Calculated properties

RbBi3O4F2 in Amm2 / r²SCAN / volume: 18.6 Å³ per atom
D019 Ni3Al / r²SCAN / volume: 11.0 Å³ per atom
LiMn3Pd2Sb3 in I-4m2 / GGA-PBE / volume: 20.0 Å³ per atom
tetragonal SrMoO4 / r²SCAN / volume: 14.6 Å³ per atom; vs experimental value: volume 14.55 Å³/atom (diffraction)
PtI2 in P4_12_12 / r2SCAN+rVV10 / volume: 32.0 Å³ per atom
polar corundum FeGaO3 / r2SCAN+rVV10 / volume: 9.8 Å³ per atom
CsSrInSe3 in Cmcm / GGA-PBE / volume: 37.5 Å³ per atom
Cr2O3 in R-3c / GGA-PBE / volume: 9.7 Å³ per atom; vs experimental value: volume 9.64 Å³/atom (298 K, diffraction)